Simulation summary

Formula; Space group; Case; measured; Method; Remark; Result
CaCu5-type YCu5; P6/mmm; -; -; LDA; -; E_form -0.2 eV per atom
Ca3WO6; R-3; 16 GPa; Ca3WO6 (P21/c) at ambient pressure: highest zone-centre phonon = 810 cm⁻¹ (polycrystal, Raman); PBEsol; without LO-TO splitting; highest optical phonon frequency at Γ 867 1/cm
2H-WSe2; -; -; band gap = 1.2 eV (indirect); HSE03; -; calculated E_gap 1.2 eV
CoRh2O4; Fd-3m; at 2 GPa; CoRh2O4 (Fd-3m): ordered moment = 3.11 μB (for Co, at 4 K, by neutron diffraction, on a powder); PBE; -; maximum site-projected spin moment 2.241 μB
GeSiO4; C2; 9 GPa; -; PBEsol; -; calculated E_gap 4.3 eV
Hg6S5Se; P3m1; -; -; MACE-MPA-0 (machine-learned potential); -; lowest zone-centre optic mode frequency (negative when imaginary) 16.39 1/cm
Hg6Si2O7; -; two-dimensional (2D) nanosheet, uniaxial Δa/a_0 = +2.4%, with a the shortest lattice vector; -; PBE; -; electron affinity χ 3.7 eV
Hf2ZrTaO8; Pmm2; ε_biax = -0.5% in the (001) plane; -; revTPSS; -; calculated E_gap 0.0 eV
α-Cd3TeO6; -; ε_biax = -1.5% in the (010) plane; -; PET-MAD-S 1.6 (machine-learned potential); -; "strain energy 3.746 meV per atom; half-trace of the in-plane stress tensor (compression negative) -3.240 GPa"
SrCaAsI; Pmm2; -; -; r2SCAN; -; lowest zone-centre optic mode frequency (negative when imaginary) 37.07 1/cm
Cd2Sc2AlGaO8; Pm; -; -; MACE-MPA-0 (machine-learned potential); -; cell volume per atom 12 Å3/atom
BaCaVO4; I4mm; ε_biax = +1.5% in the (100) plane; -; PBEsol; -; "spin polarisation in the vicinity of the Fermi level 84.28 %; maximum site-projected spin moment 0.735 μB; strain energy 3.343 meV per atom; half-trace of the in-plane stress tensor (compression negative) 2.782 GPa"
In6P3As2Sb; P3m1; -; -; MACE-MPA-0+D3(BJ) (machine-learned potential); -; C44 17.75 GPa
RuNiGe2; P21/m; -; -; rSCAN; -; DOS within ~0.2 eV of E_F 0.319 states/eV per atom
α-LiFeO2-type LiInO2; -; +3% (001) biaxial strain, out-of-plane dimension fixed; -; PBEsol; -; "mean nearest-neighbour distance 2.180 Å; smallest first-neighbour distance of lithium 2.240 Å; distance from lithium to the furthest atom in its first coordination sphere 2.474 Å"
Zn5S2Se2Te; I-4m2; +3% strain applied along the [001] axis; -; PBEsol; -; calculated minimum direct band gap 0.951 eV